First-principles data

PBEsol predicts that In4AlN3P2(11-20) surface in R3m (t_film = 7.3 Å) has an ionization potential (IP) of 5.14 eV. r2SCAN predicts that C incorporated on the N sublattice (CN) (site 2 of 4) in Ga2Al5N7 in Imm2 (7.14% C substitution) has a net spin magnetisation per cell of 1 μB and a maximum local spin moment of 0.469 μB. LDA predicts that a nanosheet of RuInI6 in C2 (1-layer slab) has a magnetization M of 0.12 μB per atom. HSE06 predicts that a neutral Pd-site vacancy (VPd) in PtPdSi in P4/nmm (24 atoms/cell) has an electronic density of states near the Fermi level (within about 0.4 eV) of 0.167 states/eV per atom. BEEF-vdW predicts that a neutral Zn vacancy in SrZn2P2 in P-3m1 (30-atom cell, from the pure elements) has a ΔEf of 2.36 eV. PBEsol predicts that a neutral Si-site vacancy (VSi) (site 4 of 4) in Ti4RuNi3Si4 in Pm (24 atoms/cell) has an electronic density of states near the Fermi level (within about 0.4 eV) of 0.796 states/eV per atom. PBEsol predicts that CdGeTeO6(11-20) surface in P312 (t_film = 7.6 Å) has a CBM depth below vacuum of 6.48 eV. PET-OMat-S (machine-learned potential) gives Ti4CoZn3(110) surface in P4/mmm (t_film = 4.3 Å) a surface formation energy of 1.59 J/m². TM gives Sc3Pd12Sn in P4/mmm an electronic density of states near the Fermi level (within about 0.4 eV) of 0.635 states/eV per atom. r2SCAN gives OsRuAl4 in Pmc2_1 an electronic density of states near the Fermi level (within about 0.4 eV) of 0.362 states/eV per atom. MS1 predicts that CaScCu2Ge2 in P-3m1 has an electronic density of states near the Fermi level (within about 0.4 eV) of 0.339 states/eV per atom. HSE06 gives a neutral Zr vacancy in ZrV4Ru5 in P4/mmm (40-atom cell, from the pure elements) (remark: doubtful: it includes the strain energy of another functional's geometry) a ΔEf of 3.78 eV. r2SCAN predicts that a neutral Xe interstitial in VS2N3Br2 in P-1 (32-atom cell, from the pure elements) (remark: doubtful: it includes the strain energy of another functional's geometry) has a ΔEf of 1.68 eV. r2SCAN predicts that Hg substituting for Al (5-fold site) in Ca2Au4AgAl3 in C222 (1 in 9) has an energy of substitution of 0.81 eV. r2SCAN gives Ta substituting for Mo in MoIr3 in P63/mmc (1 in 6) an energy of substitution of -1.49 eV. PET-MAD-S 1.6 (machine-learned potential) gives K2Sn4Se5S3 in P1 a bulk elastic modulus of 17 GPa. HSE06 gives TiTaGe in I4/mmm an electronic density of states near the Fermi level (within about 0.4 eV) of 0.423 states/eV per atom. r2SCAN-L gives Se incorporated on the B sublattice (SeB) in CrB-type NiB (1-in-12 replacement) (remark: doubtful: it includes the strain energy of another functional's geometry) an energy of substitution of 4.34 eV. LDA predicts that ScTiCo2(110) surface in P4/mmm (t_film = 6.3 Å) (remark: doubtful) has a magnetization M of 0.00 μB per atom. OFR2 gives AuN2Se in P-1 (remark: doubtful: it includes the strain energy of another functional's geometry) a formation energy per atom of -0.03 eV per atom. HSE03 predicts that the neutral H interstitial (H_{i}) in Ti5Ge3 in Fmmm (32 atoms/cell) has an electronic density of states near the Fermi level (within about 0.4 eV) of 0.788 states/eV per atom. HSE06 predicts that PuOBr(100) surface in P4/nmm (t_film = 10.1 Å) (remark: doubtful) has a CBM depth below vacuum of 1.98 eV. PBEsol predicts that trirutile WV2O6 has an electronic density of states near the Fermi level (within about 0.4 eV) of 0.567 states/eV per atom, a spin polarization ratio near the Fermi energy of 44.12 % and a maximum local spin moment of 1.254 μB. As measured, it has an ordered moment of 0.9 μB (for V, neutron powder diffraction). r2SCAN predicts that In incorporated on the Mo sublattice (InMo) in D019 MoCo3 (1-in-6 replacement) has an energy of substitution of 1.28 eV. GAM gives Hf substituting for Nb in palmierite-type Ba3Nb2O8 in R-3m (1 in 4) an energy of substitution of 1.82 eV. AM05 predicts that the neutral H interstitial (H_{i}) in La2RhAl4Ge2 in C2/m (36 atoms/cell) has an electronic density of states near the Fermi level (within about 0.4 eV) of 0.401 states/eV per atom. PBEsol gives TiVWMn in F-43m (remark: without LO-TO splitting) a highest optical phonon frequency at Γ of 304 cm-1. vdW-DF3-opt2 predicts that a (100)-oriented film of VWRu (thickness ≈ 8 Å, Os substituted for the outermost Ru) has an electron work function of 4.36 eV. r2SCAN gives Sn incorporated on the Ga sublattice (SnGa) (site 2 of 5) in In2Ga5As2Sb5 in P1 (1-in-10 replacement) an a of 4.402 angstrom, a b-axis lattice constant of 9.698 angstrom, a c-axis lattice parameter of 10.64 angstrom, an avg. dopant–NN distance (4 neighbors) of 2.751 angstrom and a ΔV_atom/V_atom of 2.326 %. LDA predicts that a nanosheet of ZnRe2O8 in P-3m1 (2 ML) has an ionization potential (IP) of 9.09 eV. HSE06 predicts that In5PAsSb3(010) surface in Imm2 (t_film = 4.5 Å) has an ionization potential (IP) of 5.13 eV. SOGGA predicts that the neutral O interstitial (O_{i}) in Ag2Sn3GeTe6 in P-1 (36 atoms/cell) has an electronic density of states near the Fermi level (within about 0.4 eV) of 0.350 states/eV per atom.